[DFT-r2SCAN] chalcopyrite CdSiAs₂ (remark: doubtful): static k value = 14
[Stillinger-Weber (force field)] ordered Cd₀.₂Zn₀.₈S₀.₂Se₀.₈ [Imm2, orthorhombic], (100) slab, 8.2 Å film: surface energy per unit area = 0.9 J m⁻²
[HSE06@PBE] Li₄Cl₃F [Pm-3m, cubic]: calculated VBM–CBM gap = 7.3 eV
[PBE+D3] stishovite (SiO₂) [P4₂/mnm, tetragonal], (110) slab, 5.9 Å film: calculated VBM–CBM gap = 4.0 eV; vs observed: bulk SiO2 (P42/mnm): optical gap 8.75 eV (single crystal, 290 K, optical absorption threshold)
[DFT (LDA)] Cu-Al compound Cu₂Al₃ [P-3m1, trigonal], tin incorporated on the aluminum sublattice (11-fold site), 16.7% Sn: DOS near EF (about ±0.4 eV) = 0.335 states/eV per atom
[DFT-r2SCAN] Al₄In₂PAs₅ [Pm, monoclinic]: atomic volume = 24 Å³/atom
[DFT (LDA)] tungsten molybdenum silicide W₂MoSi₆ [Fmmm, orthorhombic], niobium incorporated on the tungsten sublattice, 1 in 6: DOS near EF (about ±0.4 eV) = 0.178 states/eV per atom
[DFT-r2SCAN] titanium vanadium germanide TiVGe₄ [F222, orthorhombic], neutral titanium-site vacancy, 36-atom cell: DOS near EF (about ±0.4 eV) = 0.427 states/eV per atom
[MACE-MPA-0+D3(BJ) (machine-learned potential)] beta-Si₃N₄, carbon incorporated on the nitrogen sublattice (site 2 of 2), 1 in 16: energy of substitution = 3.1 eV
[DFT-HSE06] 4H-SnS2 [P63mc], sheet, 1 layer: ionisation energy = 7.4 eV; vs observed: SnS2 (P-3m1): ionisation energy 6.54 eV
[DFT-PBEsol] orthorhombic CoP, (001) slab, 8.2 Å film: ⟨dNN⟩ = 2.177 angstrom, vertical distance between the film's topmost and bottommost nuclei = 7.287 angstrom, smallest interatomic separation = 2.149 angstrom
[DFT-PBE] diamond-cubic Ge [Fd-3m], Ga substituting for Ge, 1 in 32 (remark: doubtful): energy of substitution = 0.0 eV
[DFT-PBEsol] monoclinic NiWO₄, (001) slab, 9.8 Å film: ionisation energy = 6.3 eV
[r²SCAN+rVV10] Pt₃S₂Se₄ [P-3m1, trigonal], aluminum incorporated on the platinum sublattice (next to 6 Se), 1 in 12: DOS near EF (about ±0.4 eV) = 0.149 states/eV per atom
[DFT-PBE] InGa₂PSb₂ [P3m1, trigonal], neutral gallium-site vacancy (next to 3 P and 1 Sb), 24-atom cell: average outward relaxation of the first-neighbor shell around the defect = -0.527 angstrom, maximum atomic displacement in the host lattice = 2.205 angstrom
[SevenNet-0 (machine-learned potential)] ordered W₀.₅Mo₀.₅Se₀.₅Te₁.₅ [P3m1, trigonal], arsenic incorporated on the tellurium sublattice (site 2 of 3), 1 in 12 (remark: doubtful: it includes the strain energy of another functional's geometry): energy of substitution = 0.1 eV
[PBEsol+SOC] ordered NbWS₂Te₁.₅Se₀.₅, isolated sheet (remark: doubtful): workfunction = 5.6 eV
[DFT-PBE] silver copper oxide AgCu₃O₂ [R-3m, rhombohedral], (0001) slab, 12.3 Å film: ionisation energy = 5.3 eV
[DFT (LDA)] Y-Pt-Cu compound YPtCu₄ [F-43m, cubic], silver incorporated on the copper sublattice, 1 in 16: DOS near EF (about ±0.4 eV) = 0.481 states/eV per atom
[HSE03] HfZrO4 [I41/a], (110) surface, 3.6 Å film: ionisation energy = 7.0 eV
[Stillinger-Weber (force field)] HgZn7SeS7 [Pm]: isotropic shear modulus μ (Hill approximation) = 28.33 GPa, Young's modulus (Voigt–Reuss–Hill average) = 76.23 GPa, highest phonon frequency at q = 0 for the cell used in the calculation = 464.4 cm⁻¹, ΔE_mix vs. Pm HgZn₇S₈ and Pm HgZn₇Se₈ = 5.115 meV/atom
[DFT-PBEsol] cobalt nickel silicide CoNiSi₂ [Pmn2₁, orthorhombic]: enthalpy of formation = -0.6 eV atom⁻¹
[DFT-PBEsol] epsilon-TaN [P-62m, hexagonal], (10-10) slab, 16.5 Å film: ⟨dNN⟩ = 2.075 angstrom, vertical distance between the film's topmost and bottommost nuclei = 14.61 angstrom, smallest interatomic separation = 2.036 angstrom
[PBE+D3(BJ)] chalcopyrite AgGaSe₂, antimony incorporated on the selenium sublattice, 25% Sb (remark: doubtful): total magnetic moment per cell = 0.497 μ_B, maximum local spin moment = 0.101 μ_B
[SevenNet-l3i5 (machine-learned potential)] SnGe2C3 [Cc], P substituting for C (site 2 of 3), 1 in 18: energy of substitution = -0.4 eV
[DFT-r2SCAN] tantalum niobium nitride Ta₂NbN₃ [P-6, hexagonal]: lattice constant a = 5.215 angstrom, unit-cell edge length c = 2.915 angstrom, mass per unit volume = 12.02 g/cc, ⟨dNN⟩ = 2.081 angstrom, mean bond length at the Nb site for 6-fold coordination = 2.182 angstrom
[PBE+D3(BJ)] CuPt-ordered GaP₀.₅As₀.₅, (11-20) slab, 4.0 Å film: calculated VBM–CBM gap = 1.8 eV; vs observed: bulk GaP0.5As0.5 (alloy, F-43m): band gap 2.0 eV (300 K)
[DFT (LDA)] hcp Ag, (0001) slab, 7.1 Å film: calculated VBM–CBM gap = 0.0 eV; vs observed: bulk Ag (Fm-3m): band gap 0 eV (a metal, no gap)
[SCAN] Na3Cl2I [P-3m1], Te substituting for I, 1 in 4: maximum local spin moment = 0.438 μ_B
[LDA (VWN)] ordered Sn₀.₈Ge₀.₂Se₀.₂Te₀.₈ [R3m, rhombohedral], antimony incorporated on the tellurium sublattice (site 3 of 4), 25% Sb: calculated HOMO-LUMO gap = 0.000 eV
[DFT-PBE] Ti2WSe3Te3, sheet (remark: doubtful): workfunction = 4.9 eV
[SCAN] YCo3B2 [P6/mmm], neutral Y vacancy, 36-atom cell: DOS near EF (about ±0.4 eV) = 0.626 states/eV per atom